crystal & space group & case & expt. & method & remark & result \\
\hline
Tb6Mg23 & Fm-3m & compare: mixture & - & LDA & 4f levels left out & volume in LDA 23.34 Å³ per atom; formation energy in LDA -0.034 eV per atom \\
monoclinic SiTeS & P21/c, no. 14 & - & - & derived from HSE06, and from the study of self-trapping (r2SCAN+rVV10, with the carrier's self-interaction removed), with any spin-orbit correction & - & computed band gap, with any spin-orbit shift, less the depth of the self-trapped hole's level 1.92 eV \\
hexagonal AuPt & P-6m2, no. 187 & - & Au0.5Pt0.5 (alloy): band gap 0 eV (metallic, no gap) & r2SCAN & - & computed band gap 0.00 eV \\
MgNiIr & Cmcm & - & - & r2SCAN & - & bulk modulus 172 GPa \\
monoclinic ZrCl4 & P21/c, no. 14 & - & - & r2SCAN+rVV10 & - & net magnetic moment 0.00 μB per atom \\
Y8CuSc7O16(O2)8 & Cm & - & - & r2SCAN & - & net magnetic moment 0.00 μB per atom \\
rhombohedral LaZr4C2N9 & R3m, no. 160 & - & - & r2SCAN & - & formation energy -1.32 eV per atom \\
half-Heusler RuZrTe & - & - & - & r2SCAN+rVV10 & - & net magnetic moment 0.00 μB per atom \\
monoclinic Ge2Ta2O9 & C2/c, no. 15 & - & - & DD-r2SCANH with spin-orbit coupling & - & excess of the least direct gap over the band gap by DD-r2SCANH 0.34 eV \\
trigonal Ba3C12O2 & P-3m1, no. 164 & - & - & r2SCAN & - & shear modulus 60 GPa; Young's modulus 147 GPa \\
hexagonal MoScGe & P-62m, no. 189 & - & - & r2SCAN & - & shear modulus 72 GPa; Young's modulus 184 GPa \\
tetragonal SnTe & I4/m, no. 87 & - & SnTe (Fm-3m): volume 31.55 Å³/atom (diffraction) & r2SCAN+rVV10 & - & volume 34.7 Å³ per atom \\
orthorhombic MgCu2SiTe4 & Pmn21, no. 31 & - & - & r2SCAN+rVV10 & - & volume 26.1 Å³ per atom \\
monoclinic CoSb2 & P21/c & (001) surface, no spin & - & r2SCAN & - & work function 4.75 eV \\
tetragonal AgPd6La & P4/mmm, no. 123 & - & - & r2SCAN & - & shear modulus 33 GPa; Young's modulus 91 GPa \\
rhombohedral MgPbF6 & R-3, no. 148 & - & - & r2SCAN & - & formation energy -2.76 eV per atom \\
tetragonal SrCu2B2O6 & I-42m, no. 121 & - & - & r2SCAN & - & formation energy -2.10 eV per atom \\
MgV2O4(OH)2 & Pnma & - & - & r2SCAN & - & density 3.63 g/cm³; energy above competing phases 15 meV/atom; cohesive energy 5.27 eV/atom \\
triclinic Zn8Mg3TlTe12 & P1, no. 1 & - & - & HSEsol & - & computed band gap with spin-orbit coupling 0.92 eV; energy above competing phases 43 meV/atom \\
CoNiAlSi2 & P3m1 & - & - & r2SCAN & - & density 5.44 g/cm³; energy above competing phases 51 meV/atom; cohesive energy 4.93 eV/atom; states at Fermi level 0.24 per eV per atom \\
tetragonal Co2Nd2NaSi2 & I4/mmm, no. 139 & - & - & r2SCAN+rVV10 & - & mean surface energy of the equilibrium shape 0.81 J/m²; share of the equilibrium shape on its main form of face 56 %; flatness of the equilibrium shape 3.02; elongation of the equilibrium shape 1; sphericity of the equilibrium shape 0.76; formation energy of a 5 nm particle -0.359 eV per atom \\
triclinic Ir2Ru3V & P1, no. 1 & - & - & r2SCAN & - & spin polarisation of the current, negative for the minority spin 0.00 %; lowest plasma frequency of any direction 3.30 eV; highest plasma frequency of any direction 4.52 eV; resistivity times mean free path 12.7 10⁻¹⁶ Ω m²; resistivity times mean free path, along the best axis 10.7 10⁻¹⁶ Ω m²; resistivity times mean free path, along the worst axis 19.9 10⁻¹⁶ Ω m² \\
(102) tetragonal SnGaScSrBaO3 surface & P4/nmm, no. 129 & - & - & r2SCAN & - & surface energy 0.72 J/m² \\
trigonal Al2Tl2Hf8N5 & P-3m1, no. 164 & - & - & r2SCAN & - & computed band gap 0.00 eV \\